Calculated properties

BaAgSbSe$_3$ (P2$_1$/m) by PBEsol → a-axis lattice constant 8.522 angstrom, b 4.231 angstrom, length of lattice vector c 9.360 angstrom, crystal density 6.159 g/cm³, mean nearest-neighbour (NN) spacing 2.814 angstrom, interaxial angle β in the conventional cell 105.2 degrees
anti-CdI2-type tantalum hemicarbide, chlorine-on-carbon substitution (Cl$_{C}$), Cl doping level: 11.1% by r2SCAN → a-axis lattice constant 3.143 angstrom, length of lattice vector c 4.955 angstrom, average bond length at the dopant site (6 nearest neighbors) 2.354 angstrom, relative change in mean atomic volume 2.359 %
Sc4RhCo2Zn (R-3m), Ir substituting for Co, 25% Ir by r2SCAN → a-axis lattice constant 4.547 angstrom, length of lattice vector c 22.41 angstrom, average bond length at the dopant site (14 nearest neighbors) 2.987 angstrom, relative change in mean atomic volume 0.480 %
Sb$_4$Te$_3$ (R-3m), phosphorus-on-antimony substitution (P$_{Sb}$) (site 2 of 4), site fraction 1/32 by r2SCAN+rVV10 → a-axis lattice constant 4.290 angstrom, length of lattice vector c 84.46 angstrom, average bond length at the dopant site (6 nearest neighbors) 3.016 angstrom, relative change in mean atomic volume -0.603 %
CrNiP (P-62m) by r2SCAN → a-axis lattice constant 5.952 angstrom, length of lattice vector c 3.503 angstrom
AuO (I41/a) by r2SCAN → a-axis lattice constant 6.819 angstrom, length of lattice vector c 9.826 angstrom
ScTaRuIr (F-43m) by r2SCAN → a-axis lattice constant 6.359 angstrom
TiHf2S6 (P-31m) by r2SCAN+rVV10 → a-axis lattice constant 6.162 angstrom, length of lattice vector c 5.823 angstrom, crystal density 5.179 g/cm³, mean nearest-neighbour (NN) spacing 2.466 angstrom, mean spacing of neighbouring layers 5.823 angstrom
LaAuAs (P63/mmc), Si substituting for As, 1 in 8 by r2SCAN → a-axis lattice constant 4.398 angstrom, length of lattice vector c 8.559 angstrom, average bond length at the dopant site (3 nearest neighbors) 2.401 angstrom, relative change in mean atomic volume -0.140 %
SnGe$_3$Se$_3$Te (R3m) by HSE06 → a-axis lattice constant 4.059 angstrom, length of lattice vector c 42.91 angstrom, crystal density 5.703 g/cm³, mean nearest-neighbour (NN) spacing 2.734 angstrom, shortest interatomic distance 2.673 angstrom
Rb$_4$CuSi$_2$O$_7$ (P-1) by HSE06 → a-axis lattice constant 6.330 angstrom, b 7.158 angstrom, length of lattice vector c 7.224 angstrom
NbIr (Pmma) by r2SCAN → a-axis lattice constant 13.73 angstrom, b 2.860 angstrom, length of lattice vector c 4.847 angstrom
Li18Th9As16Se2 (R3m), far pair by r2SCAN → a-axis lattice constant 12.86 angstrom, length of lattice vector c 21.01 angstrom, shortest Se···Se pair distance d$_{min}$ 6.997 angstrom
Y$_2$Pd$_3$ZnSi$_4$ (P-4m2), cobalt-on-palladium substitution (Co$_{Pd}$) (4-fold site), site fraction 1/12 by r2SCAN → a-axis lattice constant 4.063 angstrom, length of lattice vector c 10.23 angstrom, average bond length at the dopant site (4 nearest neighbors) 2.353 angstrom, relative change in mean atomic volume -0.931 %
Ca$_3$Pd$_2$Au$_7$ (C2/m), strontium-on-calcium substitution (Sr$_{Ca}$) (20-fold site), site fraction 1/9 by r2SCAN → a-axis lattice constant 9.612 angstrom, b 5.549 angstrom, length of lattice vector c 9.723 angstrom, average bond length at the dopant site (20 nearest neighbors) 3.521 angstrom, relative change in mean atomic volume 0.496 %
La$_{12}$AgAl$_3$ (P4/mmm) by r2SCAN → a-axis lattice constant 4.986 angstrom, length of lattice vector c 19.94 angstrom
Mg$_2$AgAlTe$_4$ (I-42m), sulfur-on-tellurium substitution (S$_{Te}$), site fraction 1/20 by r2SCAN → a-axis lattice constant 6.396 angstrom, length of lattice vector c 12.38 angstrom, average bond length at the dopant site (4 nearest neighbors) 2.490 angstrom, relative change in mean atomic volume -1.908 %
TiTaW$_6$ (P4/mmm), vanadium-on-tantalum substitution, site fraction 1/4 by r2SCAN → a-axis lattice constant 4.479 angstrom, length of lattice vector c 6.338 angstrom, average bond length at the dopant site (8 nearest neighbors) 2.715 angstrom, relative change in mean atomic volume -0.849 %
MgPbF$_6$ (R-3) by r2SCAN → a-axis lattice constant 5.184 angstrom, length of lattice vector c 14.17 angstrom [experimental value: a = 5.25, c = 13.96 Å]
zinc-blende gallium bismuthide (F-43m) by r2SCAN → a-axis lattice constant 6.354 angstrom, crystal density 7.215 g/cm³, mean nearest-neighbour (NN) spacing 2.752 angstrom, mean Bi–neighbor distance (4 nearest neighbors) 2.752 angstrom
CeCoSb$_2$ (P4/nmm) by PBEsol → a-axis lattice constant 4.315 angstrom, length of lattice vector c 9.361 angstrom, crystal density 8.434 g/cm³, mean nearest-neighbour (NN) spacing 2.803 angstrom, shortest interatomic distance 2.548 angstrom
CrWN$_2$ (Cm), phosphorus-on-nitrogen substitution (P$_{N}$) (site 2 of 2), site fraction 1/16 by PBEsol → a-axis lattice constant 4.975 angstrom, b 2.891 angstrom, length of lattice vector c 5.533 angstrom, average bond length at the dopant site (6 nearest neighbors) 2.334 angstrom, relative change in mean atomic volume 2.447 %
CsLiHgTe$_2$ (I-4m2), zinc-on-lithium substitution (Zn$_{Li}$), site fraction 1/5 by r2SCAN → a-axis lattice constant 4.736 angstrom, length of lattice vector c 15.65 angstrom, average bond length at the dopant site (4 nearest neighbors) 2.735 angstrom, relative change in mean atomic volume 2.215 %
Rb$_2$MgCdF$_6$ (P4/mmm) by r2SCAN → a-axis lattice constant 5.962 angstrom, length of lattice vector c 4.282 angstrom
Hf$_2$Ti$_3$C$_4$ (C2/m), silicon-on-carbon substitution (Si$_{C}$) (next to 1 Hf and 5 Ti), site fraction 1/12 by r2SCAN → a-axis lattice constant 10.51 angstrom, b 3.191 angstrom, length of lattice vector c 7.739 angstrom, average bond length at the dopant site (6 nearest neighbors) 2.386 angstrom, relative change in mean atomic volume 3.909 %
Zr$_3$GeO$_8$ (I-42m), palladium-on-germanium substitution (Pd$_{Ge}$), site fraction 1/4 by HSE06 → a-axis lattice constant 5.023 angstrom, length of lattice vector c 10.44 angstrom, average bond length at the dopant site (4 nearest neighbors) 1.942 angstrom, relative change in mean atomic volume 0.693 %
Fe$_2$Bi$_5$O$_{12}$ (P-1), selenium-on-oxygen substitution (Se$_{O}$) (site 3 of 4), site fraction 1/24 by r2SCAN (remark: not the ground state) → a-axis lattice constant 6.072 angstrom, b 7.088 angstrom, length of lattice vector c 7.496 angstrom, average bond length at the dopant site (4 nearest neighbors) 2.805 angstrom
antiperovskite Co$_3$SnC by PBEsol → a-axis lattice constant 3.791 angstrom [experimental value: a = 3.812 Å (298 K, powder X-ray diffraction)]
2H-tin disulfide (P-3m1), palladium-on-tin substitution (Pd$_{Sn}$), site fraction 1/9 by r2SCAN+rVV10 → a-axis lattice constant 3.640 angstrom, length of lattice vector c 5.948 angstrom, average bond length at the dopant site (6 nearest neighbors) 2.413 angstrom, relative change in mean atomic volume -1.397 %
Mg$_3$ZnSn$_2$O$_8$ (Imm2) by r2SCAN → a-axis lattice constant 6.027 angstrom, b 6.218 angstrom, length of lattice vector c 8.591 angstrom
hafnium germanate (P-42$_1$m) by HSE06 → a-axis lattice constant 4.618 angstrom, length of lattice vector c 6.131 angstrom, crystal density 8.006 g/cm³, mean nearest-neighbour (NN) spacing 1.925 angstrom, shortest interatomic distance 1.888 angstrom
alpha-lead dioxide, phosphorus-on-oxygen substitution (P$_{O}$), site fraction 1/16 by r2SCAN → a-axis lattice constant 4.969 angstrom, b 6.325 angstrom, length of lattice vector c 5.706 angstrom, average bond length at the dopant site (3 nearest neighbors) 2.242 angstrom, relative change in mean atomic volume 8.817 %